{"formula": "HfNbZnC", "sg": "P-3m1, No. 164", "xc": "MS-PBEl", "volume [Å3/atom]": 15.4}
{"formula": "Li2InAlSe4", "sg": "I-4", "xc": "PET-OMat-S (machine-learned potential)", "volume [Å3/atom]": 25.3}
{"formula": "Sn2Se", "sg": "P63/mmc, No. 194", "xc": "DFT-PBEsol", "volume [Å3/atom]": 25.6}
{"formula": "YLu2F3Br6", "sg": "C2/m, No. 12", "xc": "r²SCAN+D3(BJ)-ATM", "volume [Å3/atom]": 27.9}
{"formula": "CaAgCuSi2", "sg": "I-4m2, No. 119", "case": "P = 4.5 GPa", "xc": "DFT (LDA)", "volume [Å3/atom]": 16.1}
{"formula": "CdHg4Zn3Te8", "sg": "R3m, No. 160", "xc": "PET-OMat-S (machine-learned potential)", "volume [Å3/atom]": 34.0}
{"formula": "MgHgS2", "sg": "R-3m, No. 166", "xc": "PBEsol+D3(BJ)", "volume [Å3/atom]": 22.9}
{"formula": "Sn2Hg2ZnS5", "sg": "I-4m2, No. 119", "xc": "MACE-MPA-0 (machine-learned potential)", "volume [Å3/atom]": 27.7}
{"formula": "YSc5AlN7", "sg": "R3m, No. 160", "case": "-3% axial strain in the [1-100] direction", "xc": "MACE-MPA-0 (machine-learned potential)", "volume [Å3/atom]": 11.3}
{"formula": "MoRuCu", "sg": "I4mm, No. 107", "xc": "PET-MAD-S 1.6 (machine-learned potential)", "volume [Å3/atom]": 13.7}
{"formula": "zinc blende ZnTe", "case": "under biaxial strain of -0.5% in the (001) plane", "expt.": "unstrained ZnTe (F-43m): volume 28.22 Å³/atom (diffraction)", "xc": "PET-MAD-S 1.6 (machine-learned potential)", "volume [Å3/atom]": 28.4}
{"formula": "PdCo8", "sg": "I4/mmm, No. 139", "case": "under biaxial strain of +1% in the (001) plane", "xc": "MEAM (force field)", "volume [Å3/atom]": 11.7}
{"formula": "Cd2HgZn3Te6", "sg": "P3m1, No. 156", "xc": "DFT-HSE06", "volume [Å3/atom]": 32.1}
{"formula": "Ni4AuAl3", "sg": "P4/mmm, No. 123", "xc": "PET-OMat-S (machine-learned potential)", "volume [Å3/atom]": 12.6}
{"formula": "CdSnPSb", "sg": "I212121, No. 24", "xc": "PET-OMAD-S (machine-learned potential)", "volume [Å3/atom]": 29.2}
{"formula": "TaO", "sg": "R-3m, No. 166", "expt.": "TaO (Fm-3m): volume 10.81 Å³/atom (diffraction)", "xc": "LDA+SOC", "volume [Å3/atom]": 10.5}